DFT results

- WSb4 (C2/c): GGA-PBEsol atomic volume 26.2 A^3/atom
- FeIrZn4 (C2/m): PET-OMat-S (machine-learned potential) atomic volume 13.8 A^3/atom
- BAl6P2As5 (Imm2), (001) plane strained biaxially by +0.5%: PET-MAD-S 1.6+D3(BJ) (machine-learned potential) atomic volume 20.7 A^3/atom
- Ga2AlB2As5 (Cm): GGA-PBEsol atomic volume 18.8 A^3/atom
- BaLuCuNiO5 (P4mm): MACE-MPA-0 (machine-learned potential) atomic volume 12.5 A^3/atom
- ZrMoSi2C4 (P3m1): mBEEF atomic volume 12.4 A^3/atom
- Ti2Ga (Cmcm): GGA-PBEsol atomic volume 15.7 A^3/atom [experimental value: Ti2Ga (P63/mmc): volume = 16.15 Å³/atom (diffraction)]
- FeCo2S4 (C2/m): SevenNet-l3i5 (machine-learned potential) atomic volume 13.9 A^3/atom